compound & symmetry & system & theory & remark & result & measured \\
\hline
Sn3Pt2S8Se2 & P3m1 & Sb substituting for S (site 5 of 8), 1 in 24 & optB88-vdW & doubtful: it includes the strain energy of another functional's geometry & substitutional energy 0.72 eV & - \\
chalcopyrite zinc tin antimonide & - & point defect P_{Sb}, 1/16 substitution & HISS & - & calculated maximum gap around the Fermi energy 0.873 eV; calculated E_LUMO − E_HOMO 0.873 eV & undoped ZnSnSb2 (I-42d): band gap = 0.4 eV \\
cubic Sc2O3 & Ia-3 & Ta substituting for Sc (site 1 of 2), 1 in 16 & TM & doubtful & total spin moment per cell 1.918 Bohr magnetons & - \\
tetragonal Ca3MgIn12 & P4/mmm, no. 123 & point defect v_{Ca}^{0} (site 1 of 2), 32-atom simulation cell, with respect to the elemental phases & SevenNet-l3i5 (machine-learned potential) & - & E_f 1.69 eV & - \\
CaAu2In2 & - & (100) film, about 9 Å thick (on the ordered crystal's own axes) & HSE12 & - & work function 3.90 eV & - \\
monoclinic Ta12FeOsRu2 & Cm, no. 8 & - & r2SCAN & - & crystallographic density Dx 16.42 g/cm^3; mean NN distance 2.759 Å; lattice constant a 9.043 Å; cell parameter along the b axis 6.459 Å; unit-cell parameter c 9.074 Å; conventional-cell β 90.01 deg & - \\
MgCr5Se8 & F-43m & - & HSE06 & - & magnetization M 1.14 μ_B/atom & - \\
monoclinic ordered Mg0.2Zn0.4Hg0.4S0.6Se0.4 & C2, no. 5 & - & r2SCAN & - & atomic volume 23.9 Å^3/atom & - \\
monoclinic SnHfSe3 & P2_1/m, no. 11 & free-standing 2D crystal, thickness of 2 layers & r2SCAN & - & conduction band minimum below the vacuum level 4.77 eV & - \\
cinnabar-type mercuric selenide & P3_221, no. 154 & point defect Bi_{Se}, 1/12 substitution & vdW-DF & doubtful: it includes the strain energy of another functional's geometry & substitutional energy 1.24 eV & - \\
Mo8AlCdGe2C4 & Imm2 & - & PBEsol & - & bulk modulus K 212 GPa & - \\
Sc2NbSi2 & P4/mbm & W substituting for Sc, 1 in 12 & LDA & - & mean density of states in a window of roughly ±0.4 eV centred on EF 0.758 states/eV per atom & - \\
tetragonal WIr2In & P4/mmm, no. 123 & - & SevenNet-0 (machine-learned potential) & - & formation energy per atom -0.13 eV per atom & - \\
monoclinic In6PSb5 & C2/m, no. 12 & (100) slab, thickness t = 12.9 Å & r2SCAN & - & mean density of states in a window of roughly ±0.2 eV centred on EF 0.381 states/eV per atom & - \\
tetragonal LaBi3 & I4/mmm, no. 139 & (100) slab, thickness t = 11.8 Å & LDA & - & work function 4.05 eV & - \\
orthorhombic Ga7PAs2Sb4 & Imm2, no. 44 & point defect v_{Sb}^{0} (site 1 of 4), 28-atom simulation cell, with respect to the elemental phases & vdW-DF-C09 & doubtful: it includes the strain energy of another functional's geometry & E_f 2.24 eV & - \\